First-principles data

MnBeS2 (I-42d) was studied in r2SCAN, where its lattice constant a equals 5.293 angstrom, its unit-cell edge length c equals 10.03 angstrom, its calculated density equals 3.027 g cm⁻³, its mean nearest-neighbor separation equals 2.193 angstrom, its d_min(S–first shell) equals 2.125 angstrom and its largest S–ligand distance in the first coordination shell equals 2.396 angstrom.
Within HSE06, WZ InP is found to have a lattice constant a of 4.165 angstrom, a unit-cell edge length c of 6.830 angstrom, a calculated density of 4.719 g cm⁻³, a mean nearest-neighbor separation of 2.552 angstrom, a d_min(P–first shell) of 2.552 angstrom and a largest P–ligand distance in the first coordination shell of 2.560 angstrom. When InP (P63mc) is measured, a = 4.142, c = 6.801 Å (nanostructure, X-ray diffraction). When InP (zincblende, F-43m) is measured, the density is 4810 kg/m³, or 4.81 g/cm³ (298 K).
Within r2SCAN, AlIn5N4P2 (P3m1) is found to have a lattice constant a of 3.659 angstrom, a unit-cell edge length c of 18.29 angstrom, a calculated density of 5.631 g cm⁻³, a mean nearest-neighbor separation of 2.169 angstrom, a d_min(N–first shell) of 1.854 angstrom and a largest N–ligand distance in the first coordination shell of 2.214 angstrom.
Within r2SCAN, RhPd4Zn5 (P4/mmm) is found to have a lattice constant a of 3.053 angstrom, a unit-cell edge length c of 14.84 angstrom, a calculated density of 10.27 g cm⁻³, a mean nearest-neighbor separation of 2.606 angstrom, a d_min(Rh–first shell) of 2.584 angstrom and a largest Rh–ligand distance in the first coordination shell of 2.584 angstrom.